At the r2SCAN meta-GGA level, In₂Ti₅N₃ (space group R3̄m) shows a ΔH_f of -1.35 eV per atom.
At the r2SCAN meta-GGA level, interstitial S in Zr₄SiN₂ (space group Cmcm) shows an interstitial sulfur binding energy of -1.73 eV, a change in cell volume induced by one extra sulfur atom of 15.8 Å^3 and a net cell magnetic moment change ΔM for one added S atom of 0.00 μ_B.
According to r2SCAN+U+rVV10 (on a learned potential's structures, which DFT didn't relax again where its forces were small, with any size correction from that potential's own relaxations), Ca₂MoO₄ (space group Pbca) (remark: here with no correction for the supercell's size) has an E_m(V_O) along the lowest-barrier path of 0.70 eV.
According to r2SCAN meta-GGA, MnNi₆Al (space group P4/mmm) has a crystal elongation from the Wulff construction of 1, a flatness of the equilibrium crystal habit of 1.01, an area-averaged γ of the equilibrium crystal shape (ECS) of 2.25 J m-2, an E_f of a 5 nm nanoparticle of -0.105 eV per atom and a Wulff shape sphericity Ψ of 0.93.
At the HSE06 hybrid DFT level, Na₂SiN₂ (space group Ibam) shows a calculated electronic band gap of 3.61 eV.
According to r2SCAN+rVV10, CaCo2As2 (space group I4/mmm) has a largest local moment of 0.84 μ_B, a magnetization of 0.23 T, an abs(P(E_F)) of 16 % and an energy advantage of parallel spin alignment over the best alternative arrangement of 8 meV per magnetic atom. In the lab, CaCo2As2 (I4/mmm) shows an ordered moment of 0.37 μB (for Co, 10 K, saturation magnetisation).
According to r2SCAN+rVV10, Sc₃TiO (space group Pm3̄m) has a ΔH_f of -1.26 eV per atom.
According to r2SCAN+U, MgFe₂O(PO₄)₂ (space group Pnma) has an atomic volume of 11.4 A^3/atom.
According to HSE06 hybrid DFT, ordered CdGeAs₁.₅P₀.₅ (space group C2) has a B (HSE06) of 65 GPa, a shear modulus calculated with the HSE06 hybrid functional of 34 GPa and a HSE06 Young's modulus of 87 GPa.
According to HSE06, as a correction to r2SCAN+rVV10, the (001) face of LiBeBO₃ (space group P1̄) has an ionization energy I from DFT-HSE06 of 7.67 eV and an electron affinity χ calculated with HSE06 of -0.57 eV.
According to r2SCAN+rVV10, InGaSe₃ (space group P6₁) has a compression modulus of 33 GPa.
According to r2SCAN meta-GGA, the (001) face of Rb₂Te₃O₇ (space group P1̄) (remark: about 0.7 eV more on a face of like energy) has an electron affinity E_ea calculated with a semilocal XC functional of 1.33 eV and an ionisation energy I at the semilocal level of 4.97 eV.
At the r2SCAN meta-GGA level, GaZr7N8 (space group Fm-3m) shows a theoretical density of 7.21 g cm⁻³, a decomposition energy (negative if stable) of 162 meV atom⁻¹, an E_coh of 6.69 eV per atom and a Fermi-level density of states of 0.33 per eV per atom.
According to a search for hops corrected in HSE06 (with a learned potential, which alone relaxed some or all structures), Ba₂PbO₃ (space group P1̄) (ion: Cu, by: interstitial, directions: 1) has a lowest barrier to long-range interstitial Cu migration with the HSE06 hybrid functional of 1.476 eV.
At the DD-RSH-CAM with spin-orbit coupling level, fergusonite yttrium tantalate (space group C2/c) shows a calculated electronic band gap of 6.95 eV. Measurements on it find an optical gap of 5.0 eV (single crystal, absorption edge from Tauc plots of polarized transmittance).
At the r2SCAN meta-GGA level, the (001) surface of TiTaC2 (space group P4/mmm) shows a surface energy of 1.74 J m-2.
According to r2SCAN+U, double perovskite NiMnIn₂O₆ has a volumetric swelling on lithium uptake of 18.7 %, an average Li insertion potential vs. Li metal of 2.09 V, an energy above competing phases after full Li insertion of 113 meV atom⁻¹, a number of Li atoms inserted per formula unit of 1 and an average binding energy E_b of Li inserted into the lattice voids of 2.09 eV.
According to HSE06 hybrid DFT, Ca11(CN2)2N6 (space group P42/mnm) has a calculated electronic band gap of 1.63 eV.
At the r2SCAN+rVV10 level, UCl₄F (space group I4/m) shows a calculated electronic band gap of 1.63 eV.
At the r2SCAN+rVV10 level, the (110) face of rock-salt indium(III) arsenide (space group Fm3̄m) shows a vacuum work function of 4.55 eV. When InAs (F-43m) is measured, the work function is 4.9 eV (single crystal, (110) face, cleaved facet).
According to r2SCAN+rVV10, Li₂CdSiSe₄ (space group I4̄) has a compression modulus of 38 GPa.
At the r2SCAN+rVV10 level, CdZn₂Te₃ (space group Imm2) shows an atomic volume of 30.1 A^3/atom.
At the r2SCAN+rVV10 level, the (100) face of Ca₆Al₂O (space group C2/m) shows a surface energy of 0.75 J m-2.
At the HSE06 hybrid DFT level, CaCeReH6 (space group F-43m) shows a calculated electronic band gap of 2.65 eV.
At the RPBE level, the (110) face of full-Heusler Ru₂TiGa (slab: large) shows an E_ads(Cl) from RPBE of -1.56 eV, a RPBE-calculated adsorption energy E_ads for OH of -0.65 eV and an energy of adsorption of Cl minus that of OH using the Hammer–Hansen–Nørskov revised PBE (RPBE) functional of -0.906 eV.
According to r2SCAN meta-GGA, the (113) face of Ta₂Nb (space group Fmmm) has a surface energy of 2.44 J m-2.
At the RPBE level, the (101̄1) face of CaAl₂Ge₂ (space group P3̄m1) shows an E_ads(O) from RPBE of -0.502 eV.
At the r2SCAN+rVV10 level, ReSb₇As₂₄Te₄₈ (space group Cm) shows a theoretical density of 6.00 g cm⁻³, a decomposition energy (negative if stable) of 45 meV atom⁻¹ and an E_coh of 2.76 eV per atom.
At the r2SCAN meta-GGA level, the (110) surface of Os3Ge7 (space group Im-3m) shows a vacuum work function of 4.61 eV.
According to r2SCAN for the defects, against the other code's G0W0 band edges, Ba2AgScO4 (space group P4/mmm) has a p-type limit of E_F − E_V(G0W0) of 0.88 eV and a depth of the n-type pinning level below the G₀W₀ quasiparticle CBM of 0.84 eV.
At the r2SCAN+rVV10 level, Ag2CdSnTe4 (space group I-4) shows a theoretical density of 5.95 g cm⁻³, a decomposition energy (negative if stable) of 19 meV atom⁻¹ and an E_coh of 2.85 eV per atom.
At the r2SCAN meta-GGA level, interstitial He in Ta₃SiC₂ (space group P6₃/mmc) shows a change in cell volume induced by one extra helium atom of 6.6 Å^3 and a net cell magnetic moment change ΔM for one added He atom of 0.00 μ_B.